MS1 predicts that HfMoSi4C6 (Pmm2) has a volume of 11.6 Å³ per atom. DFT-PBEsol gives PtSbTe (Pmn21) a volume of 24.5 Å³ per atom. optPBE-vdW predicts that Sn4S6TeSe (Cm) has a volume of 26.5 Å³ per atom. hybrid DFT (HSE06) gives Cu2In (Cmcm) a volume of 15.4 Å³ per atom. hybrid DFT (HSE06) predicts that LaRu2In2B (P4/mmm) has a volume of 18.5 Å³ per atom. Experiment gives BaSnO3 (Pm-3m) a volume of 13.87 Å³/atom (diffraction). DFT-PBEsol gives cubic barium metastannate (Pm-3m) a volume of 14.0 Å³ per atom. DFT-PBEsol predicts that Mg3ZnO4 (I-42m) has a volume of 11.9 Å³ per atom. DFT-PBEsol predicts that HfTiOS (P63mc) has a volume of 12.8 Å³ per atom.